Benchmark for RbAg3S2 (C2/m)

### Volume
| source | value | notes |
|---|---|---|
| r²SCAN | 23.23 Å³/atom | calculated |
| AM05 | 22.74 Å³/atom | calculated |
| SevenNet-0+D3(BJ) (machine-learned potential) | 22.37 Å³/atom | calculated |
| PBEsol | 22.11 Å³/atom | calculated |
| SCAN | 22.87 Å³/atom | calculated |
| r2SCAN+rVV10 | 22.54 Å³/atom | calculated |
| PBE | 23.99 Å³/atom | calculated |
| measured | 23.08 Å³/atom | diffraction |